DFT results

## B3 hafnium nitride, biaxial ε_∥ = -1.2%, (001) plane
PBEsol results
volume: 14.2 Å³ per atom
expt.: unstrained HfN (Fm-3m): volume 11.53 Å³/atom (diffraction)